First-principles data

crystal	symmetry	system	functional	remark	result	expt.
Ba3 O1 Pb1	Pm-3m	in the unit cell of Sr3PbO	optB88-vdW	-	calculated VBM–CBM gap 0.00 eV	-
HfPtSe4	P2/m	+1% biaxial strain in the (100) plane, other dimensions held	r²SCAN+D3(BJ)	-	mean NN distance 2.571 Å; minimum distance from Hf to its nearest neighbors 2.664 Å; longest Hf–X distance (X = first-shell neighbor) 2.675 Å	-
Se2 Sn1 Zn1	R-3m	-	PET-MAD-S 1.6 (machine-learned potential)	without LO-TO splitting	top zone-centre optical mode 163 cm^-1	-
Sn3Si3N8	R3	-	PET-OMAD-S (machine-learned potential)	-	average volume per atom 12.2 Å^3/atom	-
rutile WO2	P42/mnm	-	PBE	-	average volume per atom 11.1 Å^3/atom	WO2 (P21/c): volume 11.09 Å³/atom (diffraction)
CoCuAl2	Cmme	-1.5% biaxial strain in the (001) plane	PBEsol	-	average DOS within approximately ±0.2 eV of the Fermi level 0.103 states/eV per atom; strain energy Es 6.758 meV/atom; average in-plane stress (σxx + σyy)/2 (tensile > 0) -6.250 GPa	-
Fe3 Ga1 N1	Pm-3m	-	RPBE	doubtful: a missing or small moment may come from starting with too little spin, or none	average DOS within approximately ±0.2 eV of the Fermi level 1.240 states/eV per atom	-
CdZn2Te3	C2221	+0.75% biaxial strain in the (100) plane	r²SCAN	-	calculated VBM–CBM gap 1.47 eV	-
SiGe	Cm	-	GFN1-xTB (tight binding)	-	compression modulus 77 GPa	-
Cd6 S7 Zn1	I-4m2	-	MACE-MPA-0 (machine-learned potential)	-	average volume per atom 25.3 Å^3/atom	-
zinc-blende silicon carbide	-	-	PBE0@PBE	-	calculated direct band gap 6.397 eV	smallest direct gap 6.0 eV (3C, 298 K)
C2 Si1 Ti1	R3m	ε_biax = +2% in the (0001) plane	HSEsol	-	calculated VBM–CBM gap 2.08 eV	-
GdPd3	Pm-3m	-	r²SCAN	-	average electron speed at the Fermi level 5.753 10⁵ m/s; highest spin magnetic moment among all atomic sites 6.821 μB	-
A15 Cr3Ge	-	in the unit cell of Cr3Si	MACE-MPA-0 (machine-learned potential)	-	lowest Γ-point phonon frequency excluding acoustic modes (imaginary reported as negative) 168.6 cm^-1	-
Br1 Mg2 P1	R3m	ε_biax = -1% in the (11-20) plane	PBE	-	calculated direct band gap 0.395 eV	-
Sb8Se3Te	P3m1	on the lattice of Bi8Se3Te	PBE+D3(BJ)	doubtful	average DOS within approximately ±0.4 eV of the Fermi level 0.468 states/eV per atom	-
Ge1 Mg1 O2	P4mm	-	LDA	-	average volume per atom 14.1 Å^3/atom	-
Co3 Rh1	P-6m2	+1.2% [0001] uniaxial strain	PBEsol	-	net magnetization 0.00 μB/atom	-
C4 Ta2 Ti1 V5	P3m1	ε_biax = -1.5% in the (0001) plane	PBEsol	-	calculated VBM–CBM gap 0.00 eV	-
Co2 Ta1 Ti1	P4/mmm	-	PBE	-	lattice parameter a 2.859 Å; unit-cell edge length c 6.614 Å; mass density 10.65 g/cm³; mean NN distance 2.556 Å	-
Al1 As1 In3 N3	R3m	-	PET-MAD-S 1.6 (machine-learned potential)	-	ΔHf -0.25 eV/atom	-
HfO2	P42/nmc	at 5 GPa	PBE	without LO-TO splitting	top zone-centre optical mode 674 cm^-1	HfO2 (monoclinic, P21/c) at ambient pressure: highest zone-centre phonon 774 cm⁻¹ (highest Raman-active mode, Raman spectroscopy)
Al1 Ga3 Sb5 Tl1	R3m	-	PET-MAD-S 1.6+D3(BJ) (machine-learned potential)	-	lowest Γ-point phonon frequency excluding acoustic modes (imaginary reported as negative) 23.30 cm^-1	-
molybdenum trioxide	-	free-standing 2D crystal	PBE	-	effective mass of electrons 0.68 m_e	-